Computed values

NaBeP (space group P4/nmm, no. 129), (100) surface plane, 5.6 Å film by r²SCAN+D4 -> ionization energy 3.9 eV
In₄NPAs₂ (space group Pmm2, no. 25), Si-on-P substitution, 1 in 4 by PBEsol -> substitution energy 1.5 eV
lanthanum sulfide (space group Fddd, no. 70) by PET-OMat-S+D3(BJ) (machine-learned potential) -> volume 31 Å³/atom; vs experiment: La2S3 (Pnma): volume = 25.78 Å³/atom (diffraction)
BaFeRhP₂ (space group I-4m2, no. 119) by SevenNet-0 (machine-learned potential) -> lowest optical phonon at the zone centre (negative if imaginary) 58.80 cm⁻¹
TiMo (space group Pm-3m, no. 221) by r2SCAN -> volume 16 Å³/atom
AgCu (space group P4/nmm, no. 129) by optPBE-vdW -> calculated band gap 0.0 eV
rhombohedral barium bismuthate, (10-10) surface plane, 3.6 Å film by r²SCAN+SOC -> ionization energy 5.3 eV
V₂Fe₃Si (space group P6₃/mmc, no. 194), (10-10) surface plane, 8.0 Å film by PBEsol (remark: doubtful) -> net moment 0.6 μB/atom
Ni₂CuIn₂ (space group P-3m1, no. 164), (10-10) surface plane, 3.6 Å film by HSE06 (remark: doubtful) -> density of states within about 0.2 eV of the Fermi level 0.460 states/eV per atom
PdSeICl (space group P-1, no. 2), free-standing 2D crystal, 2 layers by HSE06 (remark: doubtful: the cells may differ in a second way, such as a distortion that only some of them made, so their differences needn't come from the stated change) -> calculated band gap 1.8 eV
ZnCN2 (space group I-42d), Hg substituting for Zn, 1 in 12 by HSE06 -> substitution energy 2.5 eV
InSbGeTe₄ (space group R3m, no. 160), free-standing 2D crystal, 1 layer by HSEsol -> calculated smallest direct gap 1.114 eV